MACE-MPA-0 (machine-learned potential) gives monoclinic RuFe [Cm] (+0.5% biaxial strain in the (001) plane) a volume per atom of 12.8 Å^3/atom. PBEsol predicts that gamma′-Fe3NiN has a volume per atom of 10.2 Å^3/atom. PW91 predicts that LaYO3 [P3m1] has a volume per atom of 15.2 Å^3/atom. PBEsol predicts that NaLiTaNbO6 [R3] (-0.75% biaxial strain in the (0001) plane) has a volume per atom of 11.2 Å^3/atom. PET-MAD-S 1.6 (machine-learned potential) gives monoclinic TaMo2WAs6 [Cm] (+1.5% uniaxial strain along [010]) a volume per atom of 18.2 Å^3/atom. In the lab, BaFCl (P4/nmm) shows a volume of 23.25 Å³/atom (diffraction). r²SCAN gives PbFCl-type BaFCl a volume per atom of 23.7 Å^3/atom. PBE predicts that Pd2GeSi [P21/m] has a volume per atom of 15.8 Å^3/atom. r²SCAN+D3(BJ) predicts that trigonal zirconium ditelluride (ZrTe2) [P-3m1] has a volume per atom of 30.8 Å^3/atom.